Computed values

With DFT (r2SCAN), we obtain for monoclinic MgWO$_{4}$ a κ$_{lat}$ along the a axis at 300 K from the phonon Boltzmann equation in r2SCAN of 6.91 W/m-K, a κ$_{L}$ along b at 300 K (r2SCAN, phonon BTE) of 5.31 W/m-K, a c-axis lattice thermal conductivity at 300 K from the Boltzmann transport equation with r2SCAN of 10.21 W/m-K, a MFP below which phonons contribute 50% of κ$_{lat}$ at 300 K (r²SCAN, BTE) of 30.2 nm, a r2SCAN-BTE orientationally averaged lattice thermal conductivity at 300 K in the isotopically pure limit of 7.55 W/m-K and a r2SCAN BTE 4ph share of heat-carrying phonon scattering at T = 300 K of 4.0 %. With DFT (r2SCAN), we obtain for Sc4GeTe4 (I4/m) (remark: the magnetic order is undecided) a maximum local moment m$_{max}$ of 0.08 μB, a volume magnetization μ$_{0M}$ of 0.01 T and an absolute value of the spin polarization at E$_{F}$ of 46 %. Calculations on HgCdS$_{2}$ (Pna2$_{1}$) with hybrid DFT (HSE06) yield a volume per atom of 26 A^3/atom. Calculations on the (31$\bar{1}$) surface plane of Pd$_{5}$Te$_{2}$ (C2/m) with r²SCAN+rVV10 yield a surface energy per unit area of 1.0 J/m^2. With DFT (r2SCAN), we obtain for the (001) surface of SrOsO3 (Pnma) a surface energy per unit area of 1.2 J/m^2. Calculations on CaV$_{2}$O$_{6}$ (C2/m) with hybrid DFT (HSE06) yield a calculated VBM–CBM gap of 4.5 eV. With r²SCAN+rVV10, we obtain for Au2GaBS4 (I-4) a net magnetic moment μ of 0.0 μB/atom. With r²SCAN with the gap of HSE06, with independent particles, we obtain for LiNb2O5 (P1) an optical constant k of the film at 365 nm of 0.28 and a real part of the film's complex refractive index at 365 nm of 2.30. Calculations on Mn2Fe3In3 (Immm) with DFT (r2SCAN) yield a maximum local moment m$_{max}$ of 3.78 μB, a volume magnetization μ$_{0M}$ of 0.00 T, an absolute value of the spin polarization at E$_{F}$ of 0.00 % and an E(lowest non-FM order) − E(FM) of -12 meV per magnetic atom. Calculations on Zr$_{23}$S$_{32}$ (P1) with DFT (r2SCAN) yield a G of 45 GPa and a Young modulus of 115 GPa. With the bands' velocities (r²SCAN, with PBEsol's spin-orbit correction), we obtain for Rh$_{5}$Pt$_{2}$ (C2/m) (spin-orbit: if heavy) a r2SCAN plasma energy including any spin-orbit correction of 6.82 eV. Calculations on Ca$_{2}$Si$_{5}$N$_{8}$ (Cc) with DFT (r2SCAN) yield a B$_{0}$ of 175 GPa. With r²SCAN+rVV10, we obtain for the (001) surface plane of SrMnS$_{2}$ (Pnma) a surface energy per unit area of 0.8 J/m^2. Calculations on KAlTe2 (I4/mcm) with B3LYP yield a volume per atom of 35 A^3/atom. With hybrid DFT (HSE06), we obtain for AgCd$_{2}$GaS$_{4}$ (Cm) a calculated VBM–CBM gap of 1.3 eV. Experimentally, AgCd2GaS4 (Pmn21) has a band gap of 2.28 eV (single crystal, 297 K, optical absorption edge). With G0W0@r²SCAN, we obtain for scheelite-type SrMoO4 (I41/a) (start: r²SCAN) a min. E$_{g}$^dir (G0W0, r2SCAN start) of 6.23 eV and a difference between the direct and fundamental band gaps (G0W0 from r2SCAN) of 0.00 eV. With first-order quasi-harmonic phonons in HSE06 (with r²SCAN's k-mesh correction), we obtain for epsilon-TaN (P$\bar{6}$2m) a HSE06 volume at 300 K including vibrational effects of 11.33 A^3/atom and a proportion of the positive thermal expansion contribution cancelled by negative-Grüneisen phonons at 300 K in HSE06 of 0.00 %. In the lab, it shows a volume of 11.34 Å³/atom (diffraction). With DFT (r2SCAN), we obtain for ZrCu2Zn (Fm-3m) a calculated VBM–CBM gap of 0.0 eV. Calculations on La$_{9}$Co$_{2}$In$_{3}$ (P$\bar{3}$m1) with DFT (r2SCAN) yield a net magnetic moment μ of 0.0 μB/atom. With Boltzmann equation in r²SCAN+U+rVV10, we obtain for Y$_{3}$VO$_{6}$ (R$\bar{3}$) (remark: without scattering by spins) a κ$_{lat}$ along the lowest-conductivity axis (T = 300 K, BTE, r²SCAN+U) of 4.98 W/m-K, a κ$_{lat}$ anisotropy ratio (max/min) at 300 K from BTE calculations using r2SCAN with a Hubbard U correction of 1.08, an average lattice thermal conductivity at 300 K from the Boltzmann transport equation with r2SCAN+U of 5.24 W/m-K and a mean phonon thermal conductivity κ$_{ph}$ at 300 K and 20 nm grain size calculated using r2SCAN with Hubbard U and van der Waals corrections of 2.68 W/m-K. With r²SCANh, we obtain for Mo$_{2}$O$_{3}$ (R$\bar{3}$c) a calculated lowest direct bandgap of 0.20 eV and a crystallographic density D$_{x}$ of 7.44 g/cc. With hybrid DFT (HSE06), we obtain for Sr3Ga2O6 (R-3) a net magnetic moment μ of 0.0 μB/atom. Calculations on Ba2PtAu (Amm2) with DFT (r2SCAN) yield a volume per atom of 32 A^3/atom. Calculations on the (0001) surface plane of TiCo$_{3}$Ga$_{2}$ (P$\bar{3}$m1) with DFT (r2SCAN) yield a surface energy per unit area of 1.8 J/m^2. With DFT (r2SCAN), we obtain for Ce$_{2}$Tc (I4/mmm) a crystallographic density D$_{x}$ of 10.10 g/cc, a formation energy with respect to competing phases of -39 meV per atom, a cohesive energy E$_{c}$ of 4.86 eV per atom and a density of states at the Fermi level of 1.00 per eV per atom. Calculations on CaNiIn$_{2}$ (Cmcm) with r²SCAN+rVV10, for the best-conducting or the mean polarisation (remark: above a zero of ε1 at 2.00 eV that is too damped to count) yield an energy of the lowest-lying plasmon mode for the most conducting or the mean polarization of 11.91 eV. With isotropic Eliashberg theory in r²SCAN, we obtain for Sc$_{2}$MgO (P6$_{3}$/mmc) a T$_{c}$ (iso. Eliashberg, r2SCAN) of 0.0 K. With DFT (r2SCAN), we obtain for the (0 0 1) surface of NaMgAl3 (I-4m2) an electron work function of 3.0 eV. Calculations on YBiO4 (P21/c) with r²SCANh yield a calculated lowest direct bandgap of 2.31 eV, a calculated SOC-corrected band gap of 2.28 eV, a crystallographic density D$_{x}$ of 7.54 g/cc and a formation energy with respect to competing phases of -2 meV per atom. Calculations on monoclinic Ga$_{2}$O$_{3}$ with r²SCAN0 yield a calculated lowest direct bandgap of 5.57 eV, a crystallographic density D$_{x}$ of 6.05 g/cc and a formation energy with respect to competing phases of -337 meV per atom. Experimentally, it has a smallest direct gap of 4.9 eV (β, ARPES) and a density of 5.88 g/cm³ (beta). Calculations on Ca$_{2}$Al$_{2}$O$_{5}$ (Ima2) with DD-r²SCANH yield a calculated VBM–CBM gap of 7.0 eV. With DFT (r2SCAN), we obtain for MgHfN2 (R-3m) a volume per atom of 11 A^3/atom.